Computed values

Hf2Sn2TeS3Se4 (No. 1) / r²SCAN / average distance between Te and its 2 nearest neighbours 2.740 Å
YNbO4 (P2/c), H substituting for O (4-fold site), 1 in 16 / HSE06@PBE / calculated largest E_g near the Fermi energy 4.006 eV / calculated occupied-unoccupied gap 1.046 eV / total spin magnetic moment of the cell 1 Bohr magnetons / largest on-site spin moment 0.419 Bohr magnetons [expt.: undoped YNbO4 (C2/c): optical gap = 4.1 eV (absorbance spectrum)]
MgSnGe4O6, ultrathin sheet / PBEsol / nearest-neighbor distance averaged over all atoms 2.018 Å / thickness d from the bottommost to the topmost atom 2.312 Å / cell parameter a 5.199 Å / unit-cell parameter b 15.53 Å / average distance between Sn and its 4 nearest neighbours 2.234 Å / average distance between Ge and its 4 nearest neighbours 2.075 Å
InGa2As2Bi(11-20) surface (No. 156), 4.3 Å thin film / PBE / surface energy per unit area 0.24 J m-2
hexagonal cadmium(II) selenide / LDA / calculated minimum direct band gap 0.347 eV [expt.: band gap = 1.74 eV (300 K)]
ZrMoN2 (P-6m2), neutral Zr vacancy, 36-atom cell, from the pure elements / MACE-MPA-0 (machine-learned potential) / formation enthalpy 0.76 eV
Li2ClF (P4/mmm), (110) surface, 21.2 Å film / r²SCAN / E_vac − E_VBM 7.87 eV
ordered Cd0.5Hg0.5Te(110) surface (No. 26), 11.9 Å thin film / HSE06 / E_vac − E_VBM 5.54 eV
MnO, (001) film, about 11 Å thick, with Mg for the outermost Mn / PW91 / net magnetic moment μ 1.44 μB per atom
In4Te2SeS (Cm), sheet, 1 layer / r2SCAN+D3(BJ) (remark: doubtful) / E_vac − E_VBM 5.50 eV
NaCl-type indium monoarsenide(001) surface, 16.9 Å thin film / PBE+D3(BJ) / calculated band gap E_g 0.00 eV [expt.: bulk InAs (zincblende, F-43m): band gap = 0.35 eV (298 K, direct)]
Ruddlesden-Popper rubidium tetrachlorocadmate(100) surface, 13.0 Å thin film / HSE06 / calculated band gap E_g 4.52 eV
4H-SnS2 (P63mc), sheet, 4 layers / r2SCAN+rVV10 / calculated band gap E_g 1.54 eV [expt.: bulk SnS2 (4-layer polytype, P63mc): band gap = 2.22 eV (optical absorption)]
wurtzite GaN (P63mc), (10-10) surface, 8.3 Å film / LDA / E_vac − E_VBM 5.92 eV [expt.: GaN (P63mc): ionisation energy = 7.5 eV (p-type; sum of electron affinity and band gap)]
Ir2Pt2GeSi3 (No. 6) / PBEsol / near-Fermi-level density of states (DOS, window half-width ≈ 0.4 eV) 0.167 states/eV per atom
Cd2HgTe3(100) surface (No. 119), 4.7 Å thin film / PBE / nearest-neighbor distance averaged over all atoms 2.789 Å / film thickness t from the outermost nuclear positions 2.939 Å / shortest interatomic distance d_min 2.785 Å
W6C5 (No. 12) / PET-OMat-S (machine-learned potential) / G_Hill 172.9 GPa / VRH Young's modulus 445.2 GPa / ν_H 0.287 / polycrystalline longitudinal elastic wave velocity v_l 6.036 km s⁻¹ / polycrystalline shear wave velocity 3.298 km s⁻¹ / Debye temperature from elastic wave velocities 491.7 K
MgZnSSe (No. 25), arsenic substitutional on selenium, 12.5% As substitution / LDA / total spin magnetic moment of the cell 1 Bohr magnetons / largest on-site spin moment 0.548 Bohr magnetons
GaBAs2 (R3m), neutral As-on-Ga antisite, 28-atom cell, from the pure elements / PBE / formation enthalpy 1.79 eV
RuCuAl4 (R-3m) / PBEsol / near-Fermi-level density of states (DOS, window half-width ≈ 0.2 eV) 0.377 states/eV per atom
ordered CuSe0.5Te0.5 (No. 25), neutral selenium self-interstitial, 32-atom supercell, elemental reference states / LDA (remark: doubtful: it includes the strain energy of another functional's geometry) / formation enthalpy 1.29 eV
γ-molybdenum monocarbide(11-20) surface, 5.8 Å thin film / LDA (remark: doubtful: it includes the strain energy of another functional's geometry) / surface energy per unit area 3.79 J m-2
In4AlGaP4As2 (No. 21) / PBEsol / average distance between Al and its 4 nearest neighbours 2.408 Å
K9Te3H2F (No. 164), antimony substitutional on tellurium (site 2 of 2), 1-in-6 replacement / PBEsol / total spin magnetic moment of the cell 1 Bohr magnetons
InGa2AlSb4(11-20) surface (No. 160), 6.6 Å thin film / PBEsol / calculated band gap E_g 0.00 eV
PdCoO2 delafossite(11-20) surface, 7.0 Å thin film / PBEsol / surface energy per unit area 1.76 J m-2
FeNiB2 (Pmn21), neutral Fe vacancy, 32-atom cell / r²SCAN / near-Fermi-level density of states (DOS, window half-width ≈ 0.4 eV) 0.385 states/eV per atom
theta-Al2O3 (C2/m), Hg substituting for Al (6-fold site), 1 in 12 / SevenNet-l3i5+D3(BJ) (machine-learned potential) / substitution energy E_sub 8.93 eV
Ni3Al4 (C2/m), (001) surface, 13.6 Å film / vdW-DF-cx / WF 4.16 eV
LaYAl2O6 (No. 155), neutral aluminum antisite on the lanthanum site, 40-atom supercell, elemental reference states / r²SCAN (remark: doubtful: it includes the strain energy of another functional's geometry) / formation enthalpy 5.01 eV
Na6BiSbO8 (No. 3) / MACE-MPA-0 (machine-learned potential) / G_Hill 39.50 GPa / VRH Young's modulus 97.41 GPa / highest zone-center phonon frequency of the computed cell 592.8 cm-1 / ν_H 0.233 / polycrystalline longitudinal elastic wave velocity v_l 4.918 km s⁻¹ / polycrystalline shear wave velocity 2.901 km s⁻¹
LiFeVO4 (No. 63) / LDA (remark: doubtful: it includes the strain energy of another functional's geometry) / ΔE_f -2.37 eV per atom